Calculated properties

* MnCoTe₂ (Pmma): WC density of states within about 0.2 eV of the Fermi energy 0.862 states/eV per atom, spin polarisation near the Fermi level -0.79 %, largest local spin magnetic moment μ_spin 2.579 μ_B
* SnSi₂CGe₂ (P3m1), at 2 GPa: LDA (VWN) density of states within about 0.2 eV of the Fermi energy 0.276 states/eV per atom
* Pb₂CuHgO₄ (P4/mmm): DFT (PBEsol) density of states within about 0.2 eV of the Fermi energy 0.105 states/eV per atom
* AuInS2 (P3m1): DFT (PBE) density of states within about 0.2 eV of the Fermi energy 0.187 states/eV per atom
* gold: DFT (PBE) density of states within about 0.2 eV of the Fermi energy 0.292 states/eV per atom, mean Fermi velocity ⟨v_F⟩ 13.25 10⁵ m/s, Voigt–Reuss–Hill shear modulus 18.93 GPa, Hill-averaged Young's modulus 54.37 GPa, elastic tensor component C11 155.7 GPa, elastic tensor component C12 133.7 GPa [observed: shear modulus = 27 GPa, Young's modulus = 74.5 GPa (electrodeposit), C11 = 186 GPa (fcc, single crystal, 298 K), C12 = 157 GPa (single crystal, 298 K, adiabatic)]
* MgCu2-type ZrW₂, +1.5% biaxial strain in the (001) plane: DFT (PBE) density of states within about 0.2 eV of the Fermi energy 0.474 states/eV per atom, strain energy E_s 7.561 meV/atom, average in-plane stress (σ_xx + σ_yy)/2 (tensile > 0) 4.361 GPa
* MnRuO₃ (R3c), +2% biaxial strain in the (0001) plane: DFT (PBE) density of states within about 0.2 eV of the Fermi energy 0.417 states/eV per atom, spin polarisation near the Fermi level 97.50 %, largest local spin magnetic moment μ_spin 3.105 μ_B, strain energy E_s 4.307 meV/atom, average in-plane stress (σ_xx + σ_yy)/2 (tensile > 0) 3.278 GPa
* IrNiSi4 (R-3m), at 2.5 GPa: LAK density of states within about 0.2 eV of the Fermi energy 0.176 states/eV per atom
* NbWIr6 (P-6m2), +1% uniaxial strain along [0001]: optB86b-vdW density of states within about 0.2 eV of the Fermi energy 0.465 states/eV per atom
* PbWS₂Se₂ (P2/m), +0.8% uniaxial strain along [001]: DFT-LDA (remark: doubtful) density of states within about 0.2 eV of the Fermi energy 0.361 states/eV per atom
* layered LiTiO2 (R-3m), on the lattice of LiMoO2: LDA+U density of states within about 0.2 eV of the Fermi energy 0.305 states/eV per atom, mean Fermi velocity ⟨v_F⟩ 4.758 10⁵ m/s
* Nb3Mo3AgAl (Pmm2), +1.2% uniaxial strain along [010]: DFT (PBEsol) density of states within about 0.2 eV of the Fermi energy 1.053 states/eV per atom, strain energy E_s 1.977 meV/atom, uniaxial stress (tension positive) 3.445 GPa